DFT results

Crystal	Space group	System	Method	Remark	Result	experiment
nickel orthotellurate	R3	moments aligned ferromagnetically	hybrid DFT (HSE06)	-	total magnetic moment per atom 0.60 μB per atom	-
F1 H2 La1	P6/mmm	under uniaxial strain of -2% in the [11-20] direction	DFT (PBEsol)	without LO-TO splitting	maximum zone-center phonon frequency (no LO-TO splitting) 1160 cm^-1	-
L12-ordered CuAu3	-	-	PET-OMat-S (machine-learned potential)	-	volume 16.5 Å3/atom	volume 17.07 Å³/atom (diffraction)
As1 Ga1 In2 Sb2	Imm2	-	MACE-MPA-0 (machine-learned potential)	-	Debye temperature derived from elastic moduli 201.1 K	-
CaCdBe6S8	P-42m	-	DFT (PBE)	-	orientationally averaged effective hole mass (harmonic average) 0.937 m₀	-
SnSiGe2	I-42d	-3% biaxial strain in the (001) plane	DFT (PBE)	doubtful	conduction-band effective mass 0.25 m₀	-
In8 S3 Se4 Te1	P3m1	-	r2SCAN+D3(BJ)	-	calculated VBM–CBM gap 0.58 eV	-
rhombohedral AgBiSe2	R-3m	+3.6% uniaxial strain along [11-20]	DFT-LDA	-	strain energy 5.974 meV atom⁻¹; uniaxial stress (+ tensile, − compressive) 2.278 GPa	-
Cd1 Cs1 F6 Fe1	Imma	-	PBE+U	-	volume 18.3 Å3/atom	-
Re1 S2 Se6 W3	Pm	-	DFT (PBE)	-	D(E) averaged from about 0.4 eV below to about 0.4 eV above EF 0.220 states/eV per atom	-
Co6 Fe1 Pt1	P4/mmm	-	SevenNet-l3i5 (machine-learned potential)	-	formation energy per atom -0.05 eV atom⁻¹	-
TiMoS2Se2	P3m1	on the lattice of WMoS2Se2	r2SCAN+rVV10	-	D(E) averaged from about 0.2 eV below to about 0.2 eV above EF 0.160 states/eV per atom	-
C1 Ge5 Si5 Zr1	Cm	-	PET-OMAD-S (machine-learned potential)	-	volume 20.1 Å3/atom	-
Cu3 Ni1 Pt2	P-3m1	-	DFT (PBE)	-	unit-cell edge length a 2.691 Å; lattice parameter c 12.73 Å; density ρ 13.30 g cm⁻³; average nearest-neighbor distance ⟨dNN⟩ 2.597 Å; distance from nickel to the closest atom in its first coordination shell 2.650 Å; longest Ni–neighbour distance in the first coordination sphere 2.691 Å	-
S6 Sn1 Ta1 Ti1	-	nanosheet, +3.6% in-plane biaxial strain	PET-MAD-S 1.6 (machine-learned potential)	-	strain energy 21.13 meV atom⁻¹; mean in-plane 2D stress (positive = tensile) 2.483 N/m	-
Cd5 Hg1 Se8 Zn2	P3m1	under uniaxial strain of +2% in the [0001] direction	HSE06@PBE	-	calculated min. direct gap 0.824 eV	-
Ge4 Ni1 Ru1	R-3m	-	DFT-LDA	-	D(E) averaged from about 0.2 eV below to about 0.2 eV above EF 0.501 states/eV per atom	-
Sn2Pt2S4Te3Se	-	sheet, +3% uniaxial strain along a shortest lattice vector	DFT (PBEsol)	-	strain energy 6.296 meV atom⁻¹; uniaxial stress (tension positive) 1.725 N/m	-
KF	Fm-3m	+1.5% uniaxial strain along [111]	PBE+D3(BJ)	-	volume 19.2 Å3/atom	unstrained KF (Fm-3m): volume 19.11 Å³/atom (diffraction)
Y3ScAu4	Im-3m	-	DFT (PBE)	-	volume 22.6 Å3/atom	-
Ca1 Sn1 Tl2	P4/mmm	-	DFT (r2SCAN)	doubtful	⟨vF⟩ 7.307 10⁵ m/s	-
Hf3ZrO8	P-4m2	-3% biaxial strain in the (001) plane	mBJ	doubtful	orientationally averaged effective hole mass (harmonic average) 1.496 m₀	-
Ba4 O8 Ru1 V1	P4/mmm	-	DFT (r2SCAN)	-	total magnetic moment per atom 0.00 μB per atom	-
GaAlP2	P-4m2	-	DFT (PBEsol)	-	lowest ω_opt(Γ) (< 0 if imaginary) 116.8 cm^-1	-